Computed values

Crystal & Space group & measured & Functional & Result \\
\hline
C$_{20}$H$_{18}$I$_{2}$N$_{2}$O$_{6}$Pd & P$\bar{1}$ & - & r2SCAN+rVV10 shifted to the HSE06 gap & static refractive index n(0) 1.86; high-frequency relative permittivity 3.45; n at 589 nm 1.94; long-wavelength birefringence 0.469; refractive-index anisotropy at 589 nm 0.554; Abbe value 14 \\
TaNi9Si2 & P4/mmm & - & DFT (r2SCAN) & Ta-5d N(E$_{F}$) per eV per Ta atom 0.19; Ni-3d N(E$_{F}$) per eV per Ni atom 0.30; Si-3p N(E$_{F}$) per eV per Si atom 0.30 \\
CaCoPN & P4/nmm & - & DFT (r2SCAN) & mean imaginary dielectric constant ε₂ due to interband transitions at wavelengths of 800 to 2500 nm 6.4 \\
IrH$_{2}$Cl$_{6}$ & C2/c & - & hybrid DFT (HSE06) & maximum absolute local magnetic moment on Ir (atomic-sphere integration) 0.50 μB; maximum absolute local magnetic moment on Cl (atomic-sphere integration) 0.11 μB \\
intermetallic VCuZn$_{6}$ & Amm2 & - & DFT (r2SCAN) & main component V$_{zz}$ of the EFG tensor at V -1.84 ×10²¹ V/m²; asymmetry parameter η of the V EFG tensor 0.65; modulus of the vanadium nuclear quadrupole coupling e²Qq/h 2.32 MHz; max. NQR freq. (V) 0.474 MHz; main component V$_{zz}$ of the EFG tensor at Cu 1.35 ×10²¹ V/m²; asymmetry parameter η of the Cu EFG tensor 0.56 \\
Ag3SBr & Cmcm & Ag3SBr (cubic anti-perovskite, Pm-3m): band gap = 0.97 eV (film, photothermal deflection spectroscopy) & hybrid DFT (HSE06) & theoretical band-gap energy 1.4 eV \\
barium copper vanadium oxide (BaCuV$_{2}$O$_{7}$) & Pnma & - & r2SCAN+U & width of the fully spin-polarized energy window below the VBM 0.20 eV; energy separation between the spin-up and spin-down conduction band minima 0.96 eV \\
C8H6AgN3 & P21/c & - & r2SCAN+rVV10 & rigidity modulus 8.2 GPa; Young's modulus 21.7 GPa; transverse contraction ratio 0.32; mass per unit volume 2.33 g/cm^3; bulk modulus 15.3 GPa; A$_{U}$ 16 \\